2H-PbI2 (P-3m1), -3.6% biaxial strain in the (0001) plane by PBEsol+D3(BJ) -> volume 36.9 Å^3/atom; vs observed: unstrained PbI2 (P-3m1): volume = 41.79 Å³/atom (diffraction)
AsTaF8 (Cmmm), at 2 GPa by PBE+D3(BJ) (remark: doubtful: the result may have an error that comes from the set-up or the analysis) -> conduction-band effective mass 1.25 m_e